silicon dioxide (SiO2) [I-43m] | hybrid DFT (HSE06) | calculated band gap: 7.5 eV [expt.: SiO2 (amorphous): band gap 8.8 eV (photoconductivity threshold taken as the gap)]
BaNd2ZnS5 [I4/mcm] | hybrid DFT (HSE06) (remark: 4f levels left out) | calculated band gap: 2.1 eV
Bi2AlTe2Br5 [P-1] | r2SCAN+D4 | volume: 33 Å³ per atom
Li2SiO3 [C2/m], gap: HSE06, wavelength: 157, thickness: 500 | an independent-particle absorption spectrum (r2SCAN, shifted to HSE06's gap) | calculated height of the onset of absorption above the band gap: 0.29 eV | spread of the onset of absorption between polarisations: 0.03 eV | absorption coefficient at 157 nm: 0.00 per μm | limiting solar efficiency of a film 500 nm thick: 0.0 % | refractive index at 157 nm: 1.91 | birefringence at 157 nm: 0.023 [expt.: Li2SiO3 (amorphous): refractive index 1.559 (at 589 nm, glass)]
sodium iron phosphide NaFeP [P4/nmm], double counting: fixed, kelvin: 600 | PBEsol+DMFT at 600 K with a fixed double counting | magnetic ions' share of the states at the poorer edge of the gap by DMFT, taken as 0 if there is no gap or a wide band sets it: 0.0 %
potassium ferrite (KFeO2) [Ima2] | DFT (r2SCAN) | formation energy: -1.8 eV per atom [expt.: KFeO2 (Pbca): formation enthalpy -691 kJ/mol (298 K, thermochemical tables)]
titanium telluride Ti3Te4 [R-3m] | r2SCAN+rVV10 | volume: 25 Å³ per atom
La2IBr2 [C2/m] | HSEsol | volume: 35 Å³ per atom
K2Sr2NCl3 [R-3m] | DFT (r2SCAN) | volume: 26 Å³ per atom
radium iron molybdenum oxide Ra2FeMoO6 [P-6m2] | DFT (r2SCAN) | net magnetic moment: 0.4 μB per atom
Ca7Fe2O10 [P-3m1] | r2SCAN+U | net magnetic moment: 0.0 μB per atom
ThMoTe2O9 [C2/c] | hybrid DFT (HSE06) | calculated band gap: 4.4 eV
Fe3O4F [Cc] | r2SCAN+U | largest atomic moment: 3.89 μB | magnetisation: 0.00 T | lead of parallel spins over the best other order: -239 meV per magnetic atom
scandium iron silicide ScFe2Si2 [I4/mmm] | DFT-PBE | formation energy: -0.6 eV per atom
germylsodium (NaGeH3) [R3m] | DFT (r2SCAN) | shear modulus: 3 GPa | Young's modulus: 7 GPa
vanadium dioxide (VO2) [Pbca] | hybrid DFT (HSE06) | net magnetic moment: 0.3 μB per atom